When TaCu3 (space group Pm-3m, #221) (in the unit cell of VCu3) is calculated with HSE12, the calculated band-gap energy is 0.0 eV.
When LiVSe3 (space group Cm, #8) is calculated with optB88-vdW, the frequency of the lowest Γ-point optical mode (negative values denote imaginary frequencies) is 66.58 cm⁻¹.
When LaPtSi (space group I41md) (-1.5% biaxial strain in the (001) plane) is calculated with r2SCAN (remark: without LO-TO splitting), the highest Γ-point phonon frequency is 330 cm⁻¹.
We ran PET-MAD-S 1.6 (machine-learned potential) on LaScGa2 (space group P4/mmm, #123) (+1% [001] uniaxial strain) (remark: without LO-TO splitting) and found that its highest Γ-point phonon frequency is 188 cm⁻¹.
When MnFeNi4 (space group Pmmm, #47) is calculated with PBEsol+DMFT, the calculated band-gap energy is 0.0 eV.
When H2SeCl (space group P1, #1) is calculated with rVV10, the frequency of the lowest Γ-point optical mode (negative values denote imaginary frequencies) is 35.14 cm⁻¹.
When MgBeCd4Se2Te4 (space group C2, #5) is calculated with HSE06, the calculated band-gap energy is 1.8 eV.
When Ba2RuAlO6 (space group Fm-3m, #225) ([110]–[001] shear strain: +4.5%) is calculated with HSE12 (remark: not the ground state), the maximum atom-resolved spin moment is 1.813 μ_B, the E_strain is 10.86 meV/atom and the τ is 6.396 GPa.
We ran PBEsol on beta-tungsten diphosphide (-1% (001) biaxial strain) and found that its electronic DOS in a window of about ±0.2 eV centered on the Fermi energy is 0.172 states/eV per atom, its E_strain is 3.801 meV/atom and its average in-plane stress (tensile positive) is -4.306 GPa.
We ran r2SCAN on AlNbPt2 (space group P4/mmm, #123) and found that its electronic DOS in a window of about ±0.2 eV centered on the Fermi energy is 0.614 states/eV per atom and its ⟨v_F⟩ is 4.354 10⁵ m/s.
When KInO2 (space group P6_3/mmc, #194) is calculated with r2SCAN+D3(BJ)-ATM, the V/N is 14 Å^3/atom.
We ran LDA on K2TiNbO6 (space group Fm-3m) and found that its V/N is 12 Å^3/atom.
We ran DD-PBE0 on ScInAlN3 (space group P3m1) (at 2 GPa) and found that its calculated band-gap energy is 2.6 eV.
When Ta2CSn (space group R-3m, #166) is calculated with vdW-DF2 (remark: without LO-TO splitting), the highest Γ-point phonon frequency is 601 cm⁻¹.
We ran r2SCAN on SrPdAg4 (space group P-6m2, #187) and found that its ρλ figure of merit for c-axis transport is 12.69 10⁻¹⁶ Ω m².
We ran PBEsol on CdHg3TeSSe2 (space group Amm2, #38) (remark: without LO-TO splitting) and found that its highest Γ-point phonon frequency is 233 cm⁻¹.
We ran HISS on Ba2PdCu (space group R3m, #160) and found that its electronic DOS in a window of about ±0.2 eV centered on the Fermi energy is 0.701 states/eV per atom.
When cubic perovskite barium zirconium oxide is calculated with LDA (remark: without LO-TO splitting), the highest Γ-point phonon frequency is 532 cm⁻¹. Experimentally, it has a highest zone-centre phonon of 516 cm⁻¹ (cubic perovskite, single crystal, infrared reflectivity with Kramers-Kronig analysis).
When common salt (NaCl) (+0.8% (110) biaxial strain) is calculated with PET-OMAD-S (machine-learned potential), the V/N is 22 Å^3/atom. Experimentally, unstrained NaCl (Fm-3m) has a volume of 22.43 Å³/atom (298 K, diffraction).
When zincblende SiGe (under 1.5 GPa pressure) is calculated with AK13, the calculated direct gap E_g,dir is 2.671 eV.
We ran r2SCAN on cubic double perovskite strontium magnesium molybdenum oxide and found that its V/N is 12 Å^3/atom. Measurements on Sr2MgMoO6 (P-1) find a volume of 12.27 Å³/atom (diffraction).
When BaMnPF (space group P4/nmm, #129) is calculated with MACE-MPA-0 (machine-learned potential) (remark: doubtful: it relaxed to a cell whose proportions differ from the given one's by over 8%; without LO-TO splitting), the highest Γ-point phonon frequency is 271 cm⁻¹.
When hexagonal molybdenum monophosphide is calculated with HSE06, the V/N is 14 Å^3/atom. As measured, it has a volume of 14.35 Å³/atom (diffraction).
When Sn2GeSTe2 (space group P3m1, #156) (under 2 GPa pressure) is calculated with LDA, the V/N is 26 Å^3/atom.
We ran PET-MAD-S 1.6 (machine-learned potential) on CaGeF6 (space group R-3, #148) and found that its elastic stiffness c44 is 32.80 GPa, its Poisson's ratio (Hill) is 0.044, its longitudinal wave velocity of the polycrystalline aggregate is 3.342 km/s, its transverse sound velocity v_t of the polycrystalline aggregate is 2.308 km/s and its Debye temperature from elastic constants is 308.9 K.
When W3MoN4 (space group P-6m2, #187) is calculated with r2SCAN, the electronic DOS in a window of about ±0.2 eV centered on the Fermi energy is 0.487 states/eV per atom.
When ScWN3 (space group P21/m) (on the lattice of YWN3) is calculated with HSE06, the calculated band-gap energy is 2.3 eV.
We ran PBEsol on Zn2Cd4SeTe5 (space group P3m1) and found that its bulk modulus K is 45 GPa.
We ran LDA on Na2InGaS4 (space group I-4, #82) and found that its E_f is -1.0 eV/atom.
When InScB2N4 (space group I-42m) is calculated with MACE-MPA-0 (machine-learned potential), the E_f is -0.4 eV/atom.
When CoPt2Cu (space group P4/mmm, #123) is calculated with HSE12s (remark: without LO-TO splitting), the highest Γ-point phonon frequency is 230 cm⁻¹.
We ran LDA on LaPd5Sn2 (space group I4/mmm, #139) and found that its calculated band-gap energy is 0.0 eV.